Simulation summary

HfN2Nb (P4/mmm) / DFT-r2SCAN / magnetic moment per atom: 0.00 μ_B/atom
Bi4O7 (P-1) / DFT-r2SCAN / bulk modulus B_0: 79 GPa; vs measured: bulk modulus 101 GPa (synchrotron powder XRD in a diamond anvil cell)
Bi2FeNaO6(102) surface (P21) / r2SCAN+U / surface formation energy: 0.78 J/m^2
BiOSc2 (P4/nmm) / DFT-r2SCAN / magnetic moment per atom: 0.25 μ_B/atom
Sc4Se3S2 (C2/m) / r2SCAN+rVV10 / shear elastic modulus: 46 GPa / tensile modulus: 114 GPa
BaO4Sm2 (Pnma) / DFT-r2SCAN / r2SCAN-BTE κ_l ∥ a at room temperature: 2.91 W/m·K / κ_L along b at room temperature (r2SCAN, phonon BTE): 6.24 W/m·K / κ_L,c(300 K) from DFT (r2SCAN) + phonon BTE: 2.61 W/m·K / Λ at κ_cum/κ_L = 0.5 (r2SCAN phonon BTE, 300 K): 24.0 nm / isotope-pure κ_ph at room temperature, averaged over directions (BTE, r2SCAN): 3.96 W/m·K / four-phonon scattering rate of heat-carrying phonons normalized to their total rate at room temperature (Boltzmann equation, r2SCAN functional): 7.4 %
Cs2K2OI2 (I4/mmm) / DFT-r2SCAN / E_f: -1.54 eV/atom
pyrochlore Gd2O7Sn2 / DFT-HSE06 / calculated VBM–CBM gap: 4.53 eV; vs measured: band gap 4.9 eV (experimental value quoted from Pei et al.)
Lu2O7Si2 (C2/m) / Boltzmann equation in r2SCAN / r2SCAN BTE coherent share of κ_lat at room temperature: 2.41 % / lattice thermal conductivity anisotropy ratio κ_max/κ_min at room temperature (BTE, r2SCAN): 1.58 / lattice thermal conductivity along the least conductive direction at room temperature (BTE, r2SCAN): 7.20 W/m·K / average relative linewidth ⟨Γ/ω⟩ at room temperature from the r2SCAN phonon Boltzmann equation: 1.64 % / orientation-averaged phonon thermal conductivity at room temperature from r²SCAN Boltzmann transport calculations: 9.29 W/m·K / r2SCAN orientationally averaged lattice thermal conductivity κ_lat for 20 nm grains at room temperature: 3.21 W/m·K; vs measured: thermal conductivity 4.4 W/(m K) (295 K)
Sc2SiSe (I41/amd) / DFT-r2SCAN / bulk modulus B_0: 82 GPa
sulvanite-type Cu3Se4Ta(311) surface / r2SCAN+rVV10 (remark: may be polar) / surface formation energy: 0.79 J/m^2
Ba5O2Sb2 (Ima2) / DFT-r2SCAN / mass density: 5.04 g/cm^3 / energy relative to the most stable decomposition products: 23 meV/atom / cohesive energy (E_coh): 4.30 eV/atom
wurtz-stannite Cu2S4SiZn / DFT-r2SCAN / mass density: 4.04 g/cm^3 / energy relative to the most stable decomposition products: -15 meV/atom / cohesive energy (E_coh): 3.90 eV/atom; vs measured: density 3.94 g/cm³ (orthorhombic wurtz-stannite, observed)
ilmenite-type CaO3Sn / r2SCANh / E_f: -2.48 eV/atom
HgIn4P4S (I-4), temperature: 300 / Boltzmann equation in r2SCAN / orientation-averaged phonon thermal conductivity at room temperature from r²SCAN Boltzmann transport calculations: 5.70 W/m·K / lattice thermal conductivity along the least conductive direction at room temperature (BTE, r2SCAN): 5.27 W/m·K / lattice thermal conductivity anisotropy ratio κ_max/κ_min at room temperature (BTE, r2SCAN): 1.12 / average relative linewidth ⟨Γ/ω⟩ at room temperature from the r2SCAN phonon Boltzmann equation: 0.88 % / r2SCAN BTE coherent share of κ_lat at room temperature: 1.18 %
AgZn2AlSe4 (I-42m) / DFT-HSE06 / highest Γ-point phonon frequency without LO–TO splitting (HSE06): 363 1/cm / Raman scattering efficiency of the strongest peak in the 150–450 cm⁻¹ range (HSE06): 238.4 10⁻⁹ per cm and steradian / HSE06-calculated total Raman efficiency S_tot in the 150–450 cm⁻¹ window without LO lines: 368.1 10⁻⁹ per cm and steradian / fraction of the full spectrum's integrated Raman intensity due to the strongest line from 150 to 450 cm⁻¹, calculated with HSE06: 44 % / wavenumber of the most intense Raman band in the 150–450 cm⁻¹ region at the HSE06 level: 166 1/cm